First-principles data

compound & space group & functional & atomic volume [Å³ per atom] & measured \\
\hline
monoclinic TiSi17N24 & Pm & DFT (r2SCAN) & 11 & - \\
FeOCl-type zirconium nitride chloride & - & HSE06+D3 & 19 & ZrNCl (R-3m): volume 17.29 Å³/atom (diffraction) \\
hexagonal Lu3Ru3GeAs2 & P-62m & DFT (r2SCAN) & 17 & - \\
orthorhombic Cs2V4O11 & Pmm2 & DFT (r2SCAN) & 17 & - \\
hexagonal TaCoSi & P-62m & r2SCAN+rVV10 & 13 & - \\
LiZrSe2 & P-3m1 & r2SCAN+rVV10 & 20 & - \\
CaHg2F4 & I4/mmm & DFT (r2SCAN) & 19 & - \\
tetragonal Na2MgSnTe4 & I-4 & r2SCAN+rVV10 & 36 & - \\
orthorhombic KSbCl4 & Ama2 & r2SCAN+rVV10 & 28 & - \\
monoclinic Ag2SeI6 & C2/m & r2SCAN+rVV10 & 36 & - \\
HgZrF6 & R-3 & DFT (r2SCAN) & 16 & - \\
orthorhombic CaSiN2 (calcium silicon nitride) & Pca21 & r2SCAN+rVV10 & 12 & CaSiN2 (Pbca): volume 12.11 Å³/atom (150 K, diffraction) \\